Calculated properties

[r2SCAN, corrected for spin-orbit coupling] hafnium tin carbide MAX phase [P6₃/mmc]: formation energy = -0.8 eV per atom
[optB88-vdW] CuSe3Br [Pmna]: formation energy = -0.1 eV per atom
[HSEsol] titanium(III) oxide chloride (TiOCl) [Pmmn]: formation energy = -2.7 eV per atom [experimental value: formation enthalpy = -2.663 eV/atom (298 K)]
[RPBE] TiB [Pnma]: formation energy = -0.8 eV per atom [experimental value: formation enthalpy = -160.25 kJ/mol (298 K)]
[optB88-vdW] potassium triborate (KB₃O₅) [P2₁/c]: formation energy = -2.6 eV per atom [experimental value: K2B6O10 (phase not stated): formation enthalpy = -1107.4 kcal/mol (polycrystal, 298 K, solution calorimetry)]
[OFR2] rhombohedral dibismuth tritelluride: formation energy = -0.2 eV per atom [experimental value: formation enthalpy = -78.24 kJ/mol (298 K)]
[r2SCAN0] TlBiTe2 [R-3m]: formation energy = -0.4 eV per atom
[LDA] Na₆Si₃OS₈ [P2₁/c]: formation energy = -1.3 eV per atom
[r2SCAN] Cs₃Nb₂AsSe₁₁ [Cc]: formation energy = -0.9 eV per atom
[revPBE+D3] wurtzstannite copper cadmium germanium sulfide: formation energy = -0.4 eV per atom
[vdW-DF-cx] chromium germanium carbide MAX phase: formation energy = -0.2 eV per atom
[optB88-vdW] thallous telluride (Tl₂Te) [C2/c]: formation energy = -0.3 eV per atom [experimental value: formation enthalpy = -19.2 kcal/mol (298 K)]
[PBEsol] Ni2In-type MnPtGa: formation energy = -0.4 eV per atom
[LDA] CaBi₂ [Cmcm]: formation energy = -0.6 eV per atom
[PET-MAD (a learned potential that was trained on r2SCAN), at its own relaxed structure and not DFT's] D019 lanthanum trialuminide: formation energy = -0.5 eV per atom [experimental value: formation enthalpy = -176 kJ/mol (powder, direct calorimetry)]
[PBE+D3] Ta₅Ge₃ [I4/mcm]: formation energy = -0.4 eV per atom
[MACE-MPA-0 (a learned potential that was trained on PBE), at its own relaxed structure and not DFT's] ZrAu₂ [I4/mmm]: formation energy = -0.6 eV per atom
[r2SCAN+D4] indium trifluoride (InF₃) [R3̄c]: formation energy = -2.8 eV per atom [experimental value: formation enthalpy = -3.0831 eV/atom (298 K)]
[HSEsol] Heusler Ni₂TiSn: formation energy = -0.6 eV per atom [experimental value: formation enthalpy = -187 kJ/mol (298 K, direct reaction calorimetry)]
[BEEF-vdW, with its ensemble's spread] wolframite-type magnesium wolframate [P2/c]: formation energy = -2.5 eV per atom [experimental value: formation enthalpy = -345.2 kcal/mol, or -2.495 eV/atom (298 K)]
[vdW-DF2] yttrium chromate(V) (YCrO₄) [I4₁/amd]: formation energy = -3.0 eV per atom
[revPBE+D3] alpha-anhydrous sodium tetraborate: formation energy = -2.3 eV per atom [experimental value: formation enthalpy = -777.7 kcal/mol (298 K, crystalline)]
[revPBE+D3] orthorhombic dicalcium germanide: formation energy = -0.7 eV per atom
[rVV10] GdNi [Cmcm]: formation energy = -0.4 eV per atom [experimental value: formation enthalpy = -60 kJ/mol, or -0.31 eV per atom (by direct synthesis calorimetry)]